DFT results

formula & space group & case & measured & theory & remark & result \\
\hline
monoclinic CdSbCl & #11 & - & - & r²SCAN+D3(BJ) & doubtful: it relaxed to a cell whose proportions differ from the given one's by over 8% & calculated smallest direct gap 0.730 eV \\
trigonal AgAuCl6 & #149 & - & - & r²SCAN-L & - & calculated smallest direct gap 0.246 eV \\
Mg3Zn5S5Se3 & P3m1 & - & - & r2SCAN meta-GGA & - & calculated smallest direct gap 2.090 eV \\
tetragonal ordered Cd0.25Zn0.75S & #115 & - & Cd0.25Zn0.75S (alloy, P63mc): band gap = 3.2 eV (film, optical absorption) & WC & - & calculated smallest direct gap 1.520 eV \\
2H-CuScO2 & - & -1% strain applied along the [0001] axis & unstrained CuScO2 (3-layer polytype, R-3m): optical gap = 3.88 eV (powder, UV-vis absorption spectra) & DD-r²SCANH & - & calculated smallest direct gap 4.153 eV \\
monoclinic ordered PbS0.25Te0.75 & #12 & +0.75% strain applied along the [010] axis & - & DFT-LDA & - & calculated smallest direct gap 0.619 eV \\
Lu2O2S & P-3m1 & - & optical gap = 4.48 eV (at an unstated temperature, by diffuse reflectance, on a powder) & r2SCAN meta-GGA & - & calculated smallest direct gap 3.573 eV \\
rhombohedral Al3Ga2Y2As7 & #160 & - & - & r²SCAN+D3(BJ) & - & calculated smallest direct gap 1.287 eV \\
triclinic Sn2LiBr5 & #2 & using the LiSn2Cl5 cell parameters & - & evGW0@r²SCAN & - & calculated smallest direct gap 3.224 eV \\
orthorhombic AuLaSrSTe2 & #63 & (001) in-plane biaxial strain of +1.6%, no out-of-plane cell relaxation & - & HSE06 hybrid DFT & - & calculated smallest direct gap 1.447 eV \\
GaAl3As3Bi & R3m & - & - & WC & - & calculated smallest direct gap 0.189 eV \\
tetragonal Al2GaBN4 & #121 & -1% equibiaxial strain in (001) & - & r²SCANh & - & calculated smallest direct gap 4.428 eV \\
hexagonal strontium oxide & #194 & - & SrO (NaCl type, Fm-3m): smallest direct gap = 5.79 eV (single crystal, 2 K, direct gap at X point) & TASK & - & calculated smallest direct gap 4.927 eV \\
monoclinic ordered Cs1.5Rb0.5PdTe2 & #5 & at a pressure of 2 GPa & - & HSE06 hybrid DFT & - & calculated smallest direct gap 1.548 eV \\
rhombohedral ordered Mg0.4Zn0.6S0.8Se0.2 & #160 & - & - & r²SCAN0 & - & calculated smallest direct gap 3.999 eV \\
MgZn3O4 & R-3m & - & MgZn3O4 (alloy, P63mc): band gap = 3.83 eV (film, optical absorption) & DFT (PBEsol) & - & calculated smallest direct gap 1.621 eV \\
tetragonal BiAgF4 & #141 & (001) in-plane biaxial strain of +2.4%, no out-of-plane cell relaxation & - & DFT (PBEsol) & - & calculated smallest direct gap 3.026 eV \\
RbBrF6 & R-3m & -1.5% biaxial strain in the (10-10) plane & - & r²SCAN+D3(BJ)-ATM & - & calculated smallest direct gap 4.223 eV \\
K2CaCl4 & C2/m & -1% biaxial strain in the (010) plane & - & r2SCAN meta-GGA & - & calculated smallest direct gap 5.863 eV \\
tetragonal ZnSr2O2ClBr & #107 & - & - & HISS & - & calculated smallest direct gap 5.529 eV \\
LiSb3O4Cl2 & Amm2 & +3% biaxial strain in the (100) plane, other dimensions held & - & vdW-DF3-opt2 & - & calculated smallest direct gap 2.471 eV \\
tetragonal Tl2HSI & #99 & - & - & r²SCAN+SOC & - & calculated smallest direct gap 1.747 eV \\
monoclinic Mg3BeSeTeS2 & #8 & uniaxial [010] strain of +1.6%, laterally clamped & - & HSE06 hybrid DFT & - & calculated smallest direct gap 3.432 eV \\
trigonal silver aluminum sulfide & #156 & +1% equibiaxial strain in (10-10) & unstrained AgAlS2 (chalcopyrite, I-42d): band gap = 3.13 eV & HSE06 hybrid DFT & - & calculated smallest direct gap 2.783 eV; energy relative to the unstrained cell 1.858 meV/atom; mean in-plane stress, positive in tension 1.617 GPa \\
rhombohedral Zn3CaSeTe3 & #160 & - & - & DD-RSH-CAM & - & calculated smallest direct gap 2.753 eV \\
Hg2Be4S3Se3 & P3m1 & - & - & sX-LDA & - & calculated smallest direct gap 1.702 eV \\
tetragonal Ga4BP5 & #119 & - & - & HSEsol & - & calculated smallest direct gap 1.339 eV \\
trigonal SnHf2S3Se3 & #156 & (0001) in-plane biaxial strain of +3%, no out-of-plane cell relaxation & - & B3LYP+SOC & - & calculated smallest direct gap 1.687 eV \\
RbLiCdTe2 & I-4m2 & on the lattice of RbLiMgTe2 & - & optPBE-vdW & - & calculated smallest direct gap 1.378 eV \\
Ga5PAs4 & I-4m2 & +0.8% biaxial strain in the (001) plane & GaP0.2As0.8 (alloy, F-43m): band gap = 1.67 eV (polycrystal, 1e+17 carriers per cm³, 300 K, direct, electroreflectance) & DD-RSH-CAM & - & calculated smallest direct gap 1.440 eV \\
trigonal ordered Na0.5Li0.5BeAs & #164 & - & - & B3PW91 & - & calculated smallest direct gap 2.998 eV \\
monoclinic ordered Sr0.5Ca0.5I0.25Br1.75 & #8 & - & - & rVV10 & - & calculated smallest direct gap 3.731 eV \\